| formula | space group | measured | method | result |
|---|---|---|---|---|
| manganese disulfide | Fmm2 | MnS2 (Pa-3): band gap 2.0 eV (approximate value quoted from Zhou et al.) | LDA (VWN) | calculated band gap 0.00 eV |
| C$_{4}$H$_{12}$Sn | Pnma | - | rVV10 | calculated band gap 4.56 eV |
| Mo$_{4}$Rh$_{8}$Co$_{3}$Ru | Cm | - | HSE06 | V/N 13.5 Å3/atom |
| Nb$_{2}$Sn$_{3}$S$_{2}$Se$_{8}$ | P3m1 | - | HSE06 | calculated band gap 0.00 eV |